Calculated properties

compound	symmetry	lab value	theory	theoretical band gap [eV]
BiAsO4	P21/c	-	an optimally tuned hybrid with spin-orbit coupling	4.92
Mg2ZnO3	Immm	-	evGW0	5.98
NiAs-type BaO	-	BaO (phase not stated): band gap 3.98 eV (2 K, direct, at X)	r2SCAN0	4.80
LiBaAl₃N₄ (lithium barium aluminum nitride)	P4₂/m	-	HSE06	3.46
Al31Bi2Sb15As16	P1	-	HSEsol	0.83
As₄MoTe₄W	Pmma	-	DD-r2SCANH with spin-orbit coupling	1.01
Cu₂AuTaTe₄ (copper gold tantalum telluride)	P4̄2m	-	HSE06 with spin-orbit coupling	1.29
Hg₂Se₂TeZn	I4̄m2	-	r2SCAN+rVV10	0.00
Ag2CrO4	Pnma	band gap 1.8 eV (295 K, optical absorption edge)	HSE06	2.93
MgCd3Te4	Pmn21	-	HSE06	1.98
CdCu₂S₂Se₂Si	C2	-	HSE06	1.88
Y3BiO6	R-3	-	G0W0 with spin-orbit coupling	3.98
Al₆CuGa₃N₃₂TaV₇Zn₁₄	P1	-	r²SCAN	1.06
GdHg₃₀LiS₂₄Se₈	Cm	-	HSE06	0.66
RbTlPdI₄ (rubidium thallium palladium iodide)	P4/mmm	-	HSE06	1.58
GeLi₂MgSe₄	Pmn2₁	-	HSE06	2.85